First-principles data

When Li3N [R3m] is calculated with DFT-r2SCAN, the volume is 8.5 A^3/atom. In the lab, Li3N (P6/mmm) shows a volume of 11.36 Å³/atom (diffraction).

When MoFe<sub>4</sub>Si<sub>3</sub> (molybdenum iron silicide) [No. 229] is calculated with DFT-PBE, the volume is 11.4 A^3/atom.

We ran PBEsol+DMFT at 600 K with a fixed double counting, paramagnetic on Ag2V3SeS6 [P-62m] and found that its charge gap of the paramagnetic DMFT solution is 0.0 eV, its DFT+DMFT mass enhancement factor is 1.4, its γ<sub>DMFT</sub> per f.u. is 18.2 mJ/(mol K²), its largest single-axis instantaneous local moment from dynamical mean-field theory is 1.83 Bohr magnetons and its maximum single-axis long-lived local moment of the paramagnetic phase from DMFT is 0.3 Bohr magnetons.

We ran DFT-HSE06 on Cs<sub>2</sub>Hg<sub>3</sub>Te<sub>4</sub> (cesium mercury telluride) [No. 72] and found that its calculated E<sub>g</sub> is 2.00 eV.

We ran DFT-PBE on rock salt barium selenide and found that its volume is 36.9 A^3/atom. As measured, it has a volume of 35.94 Å³/atom (diffraction).

We ran DFT-r2SCAN on LuPtIn intermetallic [No. 189] (treated as non-magnetic) and found that its volume is 20.8 A^3/atom.

When lead hafnate [No. 161] is calculated with DFT-PBE, the crystal density is 9.88 g/cm3, the signed distance to the hull of all other phases (positive above) is 8 meV per atom and the cohesive energy of the solid is 6.25 eV/atom.

We ran a fit to the RPA's screening (on r2SCAN's bands) on Rb<sub>2</sub>LiYP<sub>2</sub> (rubidium lithium yttrium phosphide) [No. 115] and found that its reciprocal screening length is 1.15 Å⁻¹.

We ran r2SCAN+U on Rb<sub>7</sub>Fe<sub>2</sub>F<sub>11</sub> (rubidium iron fluoride) [No. 65] and found that its formation enthalpy is -2.80 eV/atom.

We ran DFT-r2SCAN on TaFeCoAl [F-43m] and found that its highest magnetic moment on any atom is 1.37 Bohr magnetons, its volume magnetization μ<sub>0M</sub> is 0.00 T, its magnitude of the spin polarization at the Fermi level is 0.0 % and its E(lowest non-FM order) − E(FM) is -72 meV per magnetic atom.

We ran r2SCAN+U on cubic perovskite strontium chromite [No. 221] and found that its crystal density is 5.60 g/cm3 and its electronic DOS g(E<sub>F</sub>) is 0.57 per eV per atom.

We ran r2SCAN+rVV10 on CsV<sub>2</sub>HSe<sub>2</sub> [No. 123] and found that its volume is 20.8 A^3/atom.